Simulation summary

At the HSE06 level, GeS2 (I-42d) (+3% biaxial strain in the (001) plane) (remark: without LO-TO splitting) shows a highest zone-center phonon of 410 cm-1. According to PET-OMAD-S (machine-learned potential), CuAl3As2Se2 (P-4m2) (remark: without LO-TO splitting) has a highest zone-center phonon of 388 cm-1. At the PBEsol level, AgCNS (Pnnm) ((001) plane strained biaxially by -1.5%) (remark: without LO-TO splitting) shows a highest zone-center phonon of 2142 cm-1. In experiments on unstrained AgCNS (C2/c), the highest zone-centre phonon is 2150 cm⁻¹ (powder, Raman). According to optB88-vdW, SrTe (P63/mmc) (P = 1.5 GPa) (remark: without LO-TO splitting) has a highest zone-center phonon of 173 cm-1.